CsCl-type LiHg (Pm-3m) / optB88-vdW / density of states within about 0.4 eV of the Fermi level 0.330 states/eV per atom
NbYBa2O6 (Fm-3m), (110) surface, 6.0 Å thick film / r²SCAN+rVV10 / calculated smallest direct gap 2.711 eV [measured: bulk NbYBa2O6 (Fm-3m): band gap 3.8 eV (powder, diffuse reflectance)]
CdHgSb2S4Cl2 (Pmn21) / PBE / mean electron mass 0.40 electron masses
ZrHfN (Pmn21), (100) surface, 6.6 Å thick film / PBE / density of states within about 0.2 eV of the Fermi level 0.908 states/eV per atom
beta-Si3N4 (P63/m), O substituting for N (site 1 of 2), 1 in 16 / vdW-DF-cx (remark: doubtful: it includes the strain energy of another functional's geometry) / substitution energy 1.40 eV
YNbO4 (P2/c), (001) surface, 10.5 Å film / PBEsol / ionization potential 7.22 eV
ordered Hf0.25Zr0.75C (Pm-3m) / r2SCAN / volume 12.9 Å³ per atom
galena (PbS) / HSE06 / calculated band gap 0.72 eV [measured: band gap 0.4 eV (galena)]
MoSi2, (100) film, about 8 Å thick, with W for the outermost Mo / PBE / density of states within about 0.2 eV of the Fermi level 0.567 states/eV per atom
HfSiC2 (Cm), Nb substitutional on Hf (Nb(Hf)) (site 1 of 2), at a (11-20) biaxial strain of -1.5% (ordered structure's axes), site fraction 1/8 / PBEsol (remark: doubtful: it includes the strain energy of another functional's geometry) / substitution energy 0.76 eV
ZnNiLa2Sb4 (P-4m2), neutral antisite Zn on the Sb sublattice (Zn(Sb)) (site 2 of 3), 32-atom simulation cell, with respect to the elemental phases / r2SCAN (remark: doubtful: it includes the strain energy of another functional's geometry) / defect formation energy 0.96 eV
stishovite (SiO2) (P42/mnm), N substitutional on O (N(O)), 6.25% N-doped, under +1% (001) epitaxial strain / PBEsol / lattice constant a 4.236 Å / lattice constant c 2.679 Å / mean distance from the doped site to its 3 nearest neighbours 1.809 Å / change in volume per atom 0.519 %
AlSrSi (P-6m2), Bi substitutional on Si (Bi(Si)), site fraction 1/8 / r2SCAN / substitution energy 0.60 eV
Mn2CaPAs (P3m1), Sr substitutional on Ca (Sr(Ca)), site fraction 1/6 / LDA / lattice constant a 3.753 Å / lattice constant c 6.799 Å / mean distance from the doped site to its 6 nearest neighbours 2.946 Å / change in volume per atom 1.274 %
CdMg3Te4 (Pm) / PET-OMAD-S (machine-learned potential) / elastic Debye temperature 171.3 K
Ag2CuRh (Cmmm) / revTPSS (remark: doubtful: it includes the strain energy of another functional's geometry) / energy of mixing from RhCu3 and RhAg3 in the Cmmm structure 73.97 meV/atom